{"formula": "ordered FrKBr0.5Cl1.5", "sg": "Pm", "xc": "DFT-HSE06", "ΔH_mix relative to FrKCl2 (R-3m) and FrKBr2 (R-3m) [meV/atom]": 3.292}
{"formula": "AlCuPt", "sg": "Ama2", "xc": "DFT-r2SCAN", "average volume per atom [Å^3/atom]": 13.6}
{"formula": "ordered YGa0.5Al0.5", "sg": "P4/mmm", "xc": "DFT-PBEsol", "minimum optical phonon frequency ω_min at the Γ point (imaginary modes negative) [cm^-1]": 111.5, "phonon resistivity ρ_ph perpendicular to c at T = 300 K [uOhm cm]": 20.76, "phonon-limited electrical resistivity ρ_c at 300 K [uOhm cm]": 21.00, "total EPC strength λ": 0.233, "conduction-electron mean free path at 300 K [nm]": 10.94}
{"formula": "gallium orthovanadate", "sg": "I-4", "case": "at 2 GPa", "xc": "PET-MAD-S 1.6 (machine-learned potential)", "average volume per atom [Å^3/atom]": 15.9}
{"formula": "FeMg3Sc2", "sg": "P4/mmm", "xc": "DFT-HSE06", "density of states within about 0.2 eV of the Fermi energy [states/eV per atom]": 0.334, "Hill-averaged shear modulus G_H [GPa]": 38.88, "VRH Young's modulus [GPa]": 94.83, "single-crystal elastic constant C11 [GPa]": 146.8, "single-crystal elastic constant C12 [GPa]": 10.79, "single-crystal elastic constant C13 [GPa]": 39.47}
{"formula": "Mg2Pd2Sc", "sg": "C2/m", "xc": "DFT-r2SCAN", "formation energy from the elements [eV/atom]": -0.63}
{"formula": "BLaN2", "sg": "R-3m", "case": "-2.25% biaxial strain in the (10-10) plane", "xc": "DFT-PBEsol", "average volume per atom [Å^3/atom]": 16.0, "measured": "unstrained BLaN2 (P-1): volume 12.64 Å³/atom (diffraction)"}
{"formula": "Cd3MgTe7Zn3", "sg": "R3m", "xc": "DFT-r2SCAN", "directionally averaged hole effective mass (harmonic mean) [mₑ]": 0.279}
{"formula": "BiF6HgLi", "sg": "P3", "case": "+0.5% uniaxial strain along [0001]", "xc": "DFT-r2SCAN", "average Poisson strain [%]": -0.208}
{"formula": "magnesium boronitride", "sg": "P4/mmm", "case": "-2.4% uniaxial strain along [001]", "xc": "DFT-PBEsol", "remark": "without LO-TO splitting", "highest optical phonon frequency at Γ [cm^-1]": 1760}
{"formula": "Bi2In2Se5", "sg": "P-3m1", "case": "-4.5% biaxial strain in the (0001) plane", "xc": "BEEF-vdW", "minimum optical phonon frequency ω_min at the Γ point (imaginary modes negative) [cm^-1]": -64.39}
{"formula": "ordered Hf0.5Zr0.5MnFeP2", "sg": "C222", "xc": "DFT-HSE06", "bulk elastic modulus [GPa]": 236}
{"formula": "Ag5Au", "sg": "P-62m", "xc": "MS0", "density of states within about 0.2 eV of the Fermi energy [states/eV per atom]": 0.289}
{"formula": "AgGaPtZn", "sg": "P4mm", "xc": "DFT-HSE06", "formation energy from the elements [eV/atom]": -0.20}
{"formula": "Ge2HfO8Si", "sg": "P2/m", "xc": "PET-OMat-S (machine-learned potential)", "remark": "without LO-TO splitting", "highest optical phonon frequency at Γ [cm^-1]": 820}
{"formula": "AlGa3NPSb2", "sg": "Pm", "xc": "DFT-HSE06", "polycrystalline longitudinal elastic wave velocity v_l [km s⁻¹]": 5.119, "polycrystalline transverse sound velocity [km s⁻¹]": 2.958, "Debye temperature from elastic constants [K]": 355.2}
{"formula": "Au4Cr", "sg": "C2/m", "case": "+4.5% biaxial strain in the (001) plane, other dimensions held", "xc": "vdW-DF-C09", "magnetization M [Bohr magnetons per atom]": 0.00}
{"formula": "CaCdK2Sb2", "sg": "P-4m2", "case": "-1.2% uniaxial strain along [100]", "xc": "DFT-r2SCAN", "remark": "without LO-TO splitting", "highest optical phonon frequency at Γ [cm^-1]": 211}
{"formula": "FeHf2LiO6", "sg": "R3", "xc": "DFT-PBEsol", "single-crystal elastic constant C44 [GPa]": 48.07, "largest on-site spin moment [Bohr magnetons]": 3.893, "Hill-averaged Poisson ratio": 0.311, "polycrystalline longitudinal elastic wave velocity v_l [km s⁻¹]": 5.362, "polycrystalline transverse sound velocity [km s⁻¹]": 2.807, "Debye temperature from elastic constants [K]": 417.0}
{"formula": "Ta2NbRu", "sg": "Fm-3m", "xc": "rSCAN", "average volume per atom [Å^3/atom]": 16.6}
{"formula": "ordered CaS0.5Se0.5", "sg": "R-3m", "case": "+1.5% biaxial strain in the (0001) plane", "xc": "DFT-PBEsol", "calculated bandgap [eV]": 1.98}
{"formula": "HgLaMg2P3", "sg": "P6_3/mmc", "case": "+2.4% uniaxial strain along [11-20]", "xc": "DFT-r2SCAN", "strain energy E_s [meV/atom]": 3.999, "uniaxial stress (+ tensile, − compressive) [GPa]": 2.369}
{"formula": "BrHIY", "sg": "P6_3mc", "case": "-1% uniaxial strain along [0001]", "xc": "PET-OMAD-S+D3(BJ) (machine-learned potential)", "average volume per atom [Å^3/atom]": 22.0}
{"formula": "ThSi2-type barium digermanide", "sg": "I4_1/amd", "xc": "DFT-PBEsol", "remark": "doubtful", "isotropically averaged Drude plasma energy [eV]": 2.760, "unscreened plasma energy in the basal plane [eV]": 2.969, "free-carrier plasma energy in the c direction [eV]": 2.287}